Calculated properties

crystal & symmetry & case & method & result & lab value \\
\hline
Sc5InN6 & C2/m & (100) surface, 9.6 Å film & HSE03 & calculated band gap 1.38 eV & - \\
monoclinic Mg5Zn2O7 & C2/m & aluminum at the zinc position, sublattice concentration 1/6 & r²SCAN & calculated widest gap near the Fermi level 3.717 eV; calculated gap between filled and empty levels 0.000 eV & - \\
orthorhombic Ge2SSe & Pmn21 & neutral germanium self-interstitial, simulation box of 32 atoms & rev-vdW-DF2 & calculated widest gap near the Fermi level 0.257 eV; calculated gap between filled and empty levels 0.257 eV & undoped Ge2SSe (alloy, Pnma): band gap = 1.38 eV (polarised absorption and photoreflectance) \\
orthorhombic InGaP2 & Pmn21 & (110) surface, 7.1 Å thick layer & PBE0@PBE & ionization energy 5.04 eV & - \\
orthorhombic Cu2AlInF8 & Immm & - & r²SCAN & largest spin moment on one atom 0.048 μB & - \\
tetragonal CeNi2Ge2 & I4/mmm & (100) surface, 8.2 Å thick layer & r²SCAN & work function 3.98 eV & - \\
tetragonal Au2InSn2Sb & P-4m2 & - & GGA-PBE & density of states within about 0.4 eV of the Fermi level 0.407 states/eV per atom & - \\
orthorhombic MgZnO2 & Pmc21 & yttrium at the magnesium position, sublattice concentration 1/8 & r²SCAN & lattice constant a 3.326 Å; lattice constant b 5.688 Å; lattice constant c 5.176 Å; mean distance from the doped site to its 4 nearest neighbours 2.149 Å; change in volume per atom 3.697 % & - \\
trigonal In2PSb & P3m1 & germanium at the antimony position, sublattice concentration 1/9 & GGA-PBE & lattice constant a 4.401 Å; lattice constant c 7.342 Å; mean distance from the doped site to its 4 nearest neighbours 2.637 Å; change in volume per atom -1.348 % & - \\
orthorhombic HfZr3O8 & Pmm2 & neutral missing zirconium atom (site 1 of 2), simulation box of 24 atoms & GGA-PBE & mean outward shift of the defect site's first shell of neighbours 0.171 Å; largest shift of a host atom 0.289 Å & - \\
tetragonal Mn2ZnAl & P4/mmm & (110) surface, 5.7 Å thick layer & GGA-PBEsol & magnetic moment 1.43 μB per atom & - \\
orthorhombic HfTiNbN3 & Imm2 & (010) surface, 8.7 Å thick layer & r²SCAN & work function 2.71 eV & - \\